Calculated properties

| formula | space group | system | functional | remark | result | lab value |
|---|---|---|---|---|---|---|
| ScCoO3 | Pnma | at 3 GPa | PET-OMat-S (machine-learned potential) | - | enthalpy difference with respect to the P4mm structure -334.2 meV/atom | - |
| Na<sub>9</sub>Sn<sub>4</sub> | Cmcm, #63 | biaxially strained by +1% in the (001) plane | PBEsol | - | volume 28.3 A^3/atom | unstrained Na9Sn4 (Cmcm): volume 28.99 Å³/atom (diffraction) |
| CuSbCl<sub>2</sub>I<sub>2</sub> | P3m1, #156 | - | PBE+D3+U | - | calculated energy gap 0.00 eV | - |
| Ca<sub>3</sub>O<sub>2</sub>Se | P-3m1, #164 | - | PBEsol | - | CBM effective mass 0.47 m_e | - |
| monoclinic indium germanate | - | biaxially strained by +3% in the (001) plane | PET-OMat-S (machine-learned potential) | - | energy relative to the unstrained structure 11.98 meV/atom; average in-plane normal stress (+ tensile, − compressive) 4.626 GPa | - |
| MnCoNi<sub>6</sub> | P4/mmm, #123 | - | PBEsol | - | net magnetization 1.13 μB/atom | - |
| lithium niobate | Pna2<sub>1</sub>, #33 | biaxially strained by -1.2% in the (001) plane | PBEsol | - | volume 10.3 A^3/atom | unstrained LiNbO3 (R3c): volume 10.62 Å³/atom (diffraction) |
| WSSe | P-6m2, #187 | - | r2SCAN | doubtful: it includes the strain energy of another functional's geometry | formation energy from the elements -0.72 eV per atom | - |